{"compound": "trigonal Cu₂HfP₂(0001) surface", "space_group": "P3̄m1", "system": "18.3 Å thick", "method": "WC", "computed band-gap energy [eV]": 0.00}
{"compound": "WS3", "space_group": "P4/ncc", "method": "rev-vdW-DF2", "mean atomic volume [Å³ per atom]": 24.2}
{"compound": "triclinic SnGeSi₂₂", "space_group": "P1", "method": "GFN1-xTB (tight binding)", "hole eff. mass (directional harmonic avg.) [m_0]": 0.282, "modulus of rigidity (Hill average) [GPa]": 44.57, "polycrystalline Young's modulus (Hill) [GPa]": 113.4, "highest Γ-point phonon frequency of the simulation cell [1/cm]": 452.8, "mixing enthalpy with respect to Cm GeSi₁₁ and Cm SnSi₁₁ [meV/atom]": -9.916, "Poisson's ratio νH in the Hill approximation": 0.272}
{"compound": "cubic Sc2O3", "space_group": "Ia-3", "system": "neutral Sc interstitial, 40-atom cell, Sc-rich", "method": "DFT-r2SCAN", "defect formation enthalpy ΔHf [eV]": 3.62}
{"compound": "rock-salt HfN(001) surface", "space_group": "Fm3̄m", "system": "4.5 Å thick", "measured": "HfN (Fm-3m): work function 3.7 eV", "method": "AM05", "WF [eV]": 2.96}
{"compound": "hexagonal ordered W₀.₅Mo₀.₅Se₂", "space_group": "P6̄m2", "system": "at a (0001) biaxial strain of +0.75%", "measured": "W0.5Mo0.5Se2 (monolayer, P63/mmc): optical gap 1.65 eV (monolayer, 12 K, photoluminescence)", "method": "DFT-HSE06", "computed maximum gap around the Fermi energy [eV]": 1.257, "computed energy gap between occupied and unoccupied states [eV]": 1.257}
{"compound": "monoclinic Ge₂Si", "space_group": "C2/m", "system": "+0.5% biaxial strain in the (001) plane ({311} of the parent cubic lattice)", "method": "B3LYP", "computed maximum gap around the Fermi energy [eV]": 1.757, "computed energy gap between occupied and unoccupied states [eV]": 1.757}
{"compound": "Ge2TeSe", "system": "sheet", "method": "DFT-PBE", "heat of formation [eV atom⁻¹]": -0.12}
{"compound": "face-centered cubic Co(110) surface", "system": "20.0 Å thick", "measured": "Co (Fm-3m): mean surface energy 2.282 J/m² (high temperature, near melting point)", "method": "DFT-PBE", "surface energy σ [J/m2]": 2.45}
{"compound": "monoclinic TiIrO₄(010) surface", "space_group": "P2₁/c", "system": "9.7 Å thick", "method": "DFT-PBEsol", "WF [eV]": 6.20}
{"compound": "trigonal ordered Hf₀.₅Ti₀.₅O₂", "space_group": "P321", "measured": "Hf0.5Ti0.5O2 (orthorhombic, Pbcn): optical gap 3.42 eV (film, as deposited, indirect allowed transition, XPS Hf:Ti 0.48:0.52, optical absorption)", "method": "PBEsol0", "computed band-gap energy [eV]": 5.86}
{"compound": "monoclinic YSc₂Al₂N₅", "space_group": "C2/m", "method": "DFT-PBEsol", "average distance between Sc and its 6 nearest neighbours [Å]": 2.236, "average distance between Al and its 6 nearest neighbours [Å]": 2.164}
{"compound": "rhombohedral ZnSnN₂", "space_group": "R3m", "system": "Ag substitutional on Zn (Ag_Zn), 1/7 substitution", "method": "DFT-PBEsol", "length of lattice vector a [Å]": 3.395, "length of lattice vector c [Å]": 16.50, "doped-site bond distance d_avg, averaged over the 4 nearest neighbours [Å]": 2.232, "change in cell volume per atom [%]": 1.427}
{"compound": "trigonal ordered Al₀.₅Ga₀.₅P(112̄0) surface", "space_group": "P3m1", "system": "3.9 Å thick", "method": "DFT-PBE", "mean nearest-neighbor separation [Å]": 2.306, "slab thickness d between the centres of the outermost atoms [Å]": 2.295, "shortest nearest-neighbor distance [Å]": 2.305}
{"compound": "rhombohedral ordered InSe₀.₅S₀.₅", "space_group": "R3m", "system": "2D slab, 2 ML", "method": "DFT (LDA)", "remark": "doubtful", "hole eff. mass (directional harmonic avg.) [m_0]": 2.922}
{"compound": "GaSbSe2Te", "space_group": "R3m", "system": "sheet, 3 layers", "method": "PBE+D3(BJ)", "cleavage energy Ecl [J/m2]": 0.40}
{"compound": "CdInAlO4", "space_group": "R3m", "system": "Ga substituting for Cd, 1 in 4", "method": "WC", "computed maximum gap around the Fermi energy [eV]": 0.945, "computed energy gap between occupied and unoccupied states [eV]": 0.000}
{"compound": "rhombohedral Ti₂CN(112̄0) surface", "space_group": "R3̄m", "system": "4.5 Å thick", "method": "vdW-DF", "remark": "doubtful: it includes the strain energy of another functional's geometry", "surface energy σ [J/m2]": 3.31}
{"compound": "cuprostibite (Cu₂Sb)", "system": "(001) surface, 12.3 Å thick", "method": "PBE+D3(BJ)", "remark": "doubtful", "near-Fermi-level density of states (DOS, window half-width ≈ 0.2 eV) [states/eV per atom]": 0.404}
{"compound": "CuSn4", "space_group": "Ccce", "method": "DFT-PBE", "mean atomic volume [Å³ per atom]": 24.6}
{"compound": "NbMoS2Se2", "space_group": "P-6m2", "method": "DFT (LDA)", "remark": "doubtful", "near-Fermi-level density of states (DOS, window half-width ≈ 0.4 eV) [states/eV per atom]": 0.412}
{"compound": "Mo3ReS5TeSe2", "space_group": "Pm", "method": "rev-vdW-DF2", "heat of formation [eV atom⁻¹]": -0.67}
{"compound": "tetragonal MnPdNiAl(110) surface", "space_group": "P4mm", "system": "6.3 Å thick", "method": "DFT-PBE", "near-Fermi-level density of states (DOS, window half-width ≈ 0.2 eV) [states/eV per atom]": 0.471, "spin polarization near EF [%]": -9.82, "maximum spin magnetic moment on a single atom [μB]": 3.821}
{"compound": "monoclinic Ca₆Ge₂SO", "space_group": "C2/m", "method": "DFT-r2SCAN", "modulus of rigidity (Hill average) [GPa]": 24.76, "polycrystalline Young's modulus (Hill) [GPa]": 63.84, "Poisson's ratio νH in the Hill approximation": 0.289, "longitudinal acoustic velocity (polycrystalline average) [km s⁻¹]": 5.313, "polycrystalline transverse sound velocity [km s⁻¹]": 2.895, "elastic Debye temperature θD [K]": 331.6}
{"compound": "trigonal ordered Ga₀.₅Al₀.₅As(112̄0) surface", "space_group": "P3m1", "system": "16.0 Å thick", "method": "DFT (LDA)", "computed band-gap energy [eV]": 1.06}
{"compound": "TaMoS2Te2", "space_group": "P-6m2", "system": "Br substituting for Te, 1 in 8", "method": "PBE+D3(BJ)", "substitutional energy [eV]": -1.09}
{"compound": "trigonal ordered Mo₀.₅W₀.₅S₀.₅Se₁.₅", "space_group": "P3m1", "system": "Br substitutional on Se (Br_Se) (site 3 of 3), 1/12 substitution", "method": "DFT (LDA)", "remark": "doubtful", "cell spin magnetic moment [μB]": 0.038, "maximum spin magnetic moment on a single atom [μB]": 0.010}
{"compound": "monoclinic GeBiSbTe₄", "space_group": "P2", "method": "DFT-PBE", "heat of formation [eV atom⁻¹]": -0.06}
{"compound": "LiAl₃", "system": "(100)-oriented film, ca. 10 Å thick, outermost aluminum exchanged for magnesium", "method": "PW91", "WF [eV]": 3.85}
{"compound": "monoclinic ordered Sn₀.₅Ge₀.₅SSe", "space_group": "Pm", "system": "2D slab, 2 ML", "method": "HSE06@PBE", "computed band-gap energy [eV]": 0.87}
{"compound": "HfGe3Si4O16", "space_group": "P1", "method": "DFT-PBEsol", "remark": "doubtful", "hole eff. mass (directional harmonic avg.) [m_0]": 5.888}
{"compound": "tetragonal LaRhSi₃", "space_group": "I4mm", "method": "MACE-MPA-0 (machine-learned potential)", "mean atomic volume [Å³ per atom]": 18.3}